When AlLiRb₂F₆ (space group Fm3̄m) is calculated with r2SCAN0, the computed min. direct gap is 11.49 eV, the D_calc is 4.09 g/cc and the signed distance to the hull of all other phases (positive above) is 22 meV/atom.
When CdTl₃F₅ (space group P4/nmm) is calculated with DD-r2SCANH with spin-orbit coupling, the DD-r2SCANH minimum direct gap minus fundamental gap is 0.38 eV.
We ran r2SCAN+rVV10 on SmTlTe₂ (space group R3̄m) and found that its V/N is 35.3 Å^3/atom.
When MoTeS (space group P2₁/m) is calculated with r2SCAN+D4, the magnetic moment is 0.00 μB/atom.
When Mo₂Fe₂O₉ (space group R3̄) is calculated with r2SCAN+U, the magnetic moment is 0.00 μB/atom.
When Pd₂Fe₅O₁₂ (space group P1̄) is calculated with r2SCAN+U, the maximum atomic magnetic moment μ_max is 3.91 Bohr magnetons, the net magnetization is 0.34 T and the FM stabilisation energy against the most favourable competing order is -97 meV per magnetic atom.
When AgSbTeO₆ (space group P312) is calculated with hybrid DFT (HSE06), the computed min. direct gap is 2.50 eV.
We ran DFT (r2SCAN) on WNpUB₆ (space group Pbam) and found that its ΔHf is -0.57 eV per atom.
We ran DFT (r2SCAN) on CeRhAl4Si2 (space group P4/mmm) (remark: the magnetic order is undecided) and found that its maximum atomic magnetic moment μ_max is 0.92 Bohr magnetons, its net magnetization is 0.00 T, its abs((N_↑ − N_↓)/(N_↑ + N_↓)) at EF is 0.0 % and its FM stabilisation energy against the most favourable competing order is -2 meV per magnetic atom. In experiments on it, the ordered moment is 1.14 μB (tetragonal KCu4S3 type, for Ce, 3.2 K, neutron powder diffraction).
We ran DFT (r2SCAN) on AlMgLiH₆ (space group R3) and found that its computed min. direct gap is 3.80 eV.
When ZnTe (space group P4₂/mnm) is calculated with HSEsol, the V/N is 29.5 Å^3/atom. Experimentally, ZnTe (F-43m) has a volume of 28.08 Å³/atom (diffraction).
When Pb₂MnO₆As (space group P2₁/m) is calculated with r2SCAN+rVV10, the maximum atomic magnetic moment μ_max is 3.16 Bohr magnetons, the net magnetization is 0.00 T and the FM stabilisation energy against the most favourable competing order is -14 meV per magnetic atom.
When Mg(OH)2·H2O (space group Cc) is calculated with r2SCAN+D3, the ΔHf is -1.56 eV per atom.
When AlIrTi (space group Pnma) is calculated with DFT (r2SCAN), the ΔHf is -0.89 eV per atom.
When PdB2S4 (space group P42/mnm) is calculated with r2SCAN+rVV10, the ΔHf is -0.46 eV per atom.
When VCO3 (space group R-3c) is calculated with DFT (r2SCAN), the magnetic moment is 0.60 μB/atom.
We ran r2SCAN+rVV10 on CaCsBr₂Cl (space group P4/mmm) and found that its D_calc is 3.55 g/cc, its signed distance to the hull of all other phases (positive above) is 3 meV/atom and its cohesive energy (E_coh) is 3.85 eV per atom.
We ran PET-MAD, harmonic (on a structure that the potential relaxed and DFT didn't) on As5S6Cl7 (space group P1) and found that its minimum optical mode frequency at Γ from a machine-learning force field (MLFF, imaginary modes negative) is 13 cm⁻¹, its maximum phonon frequency at Γ from a machine-learned interatomic potential (no NAC) is 467 cm⁻¹, its phonon ω_min over cell-doubling q (ML potential, < 0 if imaginary) is -14 cm⁻¹, its frequency of the most unstable phonon mode with a machine-learned interatomic potential (negative, or 0 if all modes are stable) is -14 cm⁻¹ and its phonon ω_max (MLIP) is 478 cm⁻¹.
When AuLa₂Ge₃ (space group P6/mmm) (non-spin-polarized) is calculated with DFT (PBE), the ΔHf is -0.78 eV per atom.
We ran hybrid DFT (HSE06) on Bi₂Ba₅O₉Cl₂ (space group R3̄m) and found that its computed min. direct gap is 1.90 eV.
When Ga₃NiCoLi₃ (space group R3m) is calculated with DFT (r2SCAN), the maximum atomic magnetic moment μ_max is 0.94 Bohr magnetons, the net magnetization is 0.00 T, the abs((N_↑ − N_↓)/(N_↑ + N_↓)) at EF is 0.0 % and the FM stabilisation energy against the most favourable competing order is -4 meV per magnetic atom.
We ran r2SCAN+rVV10 on HgK₂Te₂ (space group Pbam) and found that its magnetic moment is 0.00 μB/atom.
When ScAlO3 perovskite (space group Pnma) is calculated with DFT (PBE), the V/N is 9.5 Å^3/atom. When it is measured, the volume is 9.30 Å³/atom (293 K, diffraction).
When Cs3Au3Sb2 (space group Cmce) is calculated with DFT (r2SCAN), the magnetic moment is 0.00 μB/atom.